DFT results

According to TPSS, a Pb-on-Ga substitution (site 1 of 2) in InGa₂Al₃As₆ in No. 6 (substitution level 1/4) has a calculated gap between filled and empty levels of 0.000 eV.

At the optB88-vdW level, HfZrSe₄ in No. 12 (remark: doubtful) shows a mean electron effective mass of 0.45 electron masses.

At the DFT-PBE level, a neutral Se vacancy in AuGaGeSe4 in I-4 (35-atom cell) shows a mean outward shift of the defect site's first shell of neighbours of 0.428 Å and a largest shift of a host atom of 1.179 Å.

According to DFT-PBEsol, wolframite-type ScTaO₄ has a calculated smallest direct gap of 3.975 eV.

At the PET-OMat-S (machine-learned potential) level, a neutral Sc-on-Ga antisite (site 3 of 3) in ScGa3O6 in R3 (40-atom cell, from the pure elements) shows a formation energy of -4.09 eV.

According to DFT-PBEsol, the (100) surface of Si2CGe in P-4m2 (5.2 Å film) has a density of states within about 0.2 eV of the Fermi level of 0.375 states/eV per atom.

According to DFT-PBEsol, Ir₄ZnAlB₄ in No. 12 has a volume of 11.1 Å³ per atom.

In the lab, CsICl2 (R-3m) shows a formation enthalpy of -511 kJ/mol (powder, reaction calorimetry with aqueous silver nitrate). At the DFT-PBEsol level, CsICl₂ in No. 166 (remark: doubtful: it includes the strain energy of another functional's geometry) shows a formation energy of -1.26 eV per atom.

According to MACE-MPA-0 (machine-learned potential), a K-on-Rb substitution (site 2 of 3) in Rb₃CuO₂ in No. 14 (substitution level 1/12) has a substitution energy of -0.07 eV.

At the DFT-r2SCAN level, a (111)-oriented TiGa₃ surface in No. 221 (film 9.1 angstroms in thickness) shows a density of states within about 0.2 eV of the Fermi level of 0.320 states/eV per atom.

At the r²SCAN+SOC level, a (010)-oriented TiPtSi surface in No. 62 (film 9.4 angstroms in thickness) (remark: doubtful: it includes the strain energy of another functional's geometry) shows a surface energy of 2.42 J/m².

According to PBE+D3(BJ), an isolated sheet of HfTi₃N₄Cl₄ in No. 35 (number of layers: 2) has a mean distance to the nearest neighbour of 2.158 Å, a height between the outermost atoms of 13.16 Å and a mean spacing of the layers of 7.841 Å.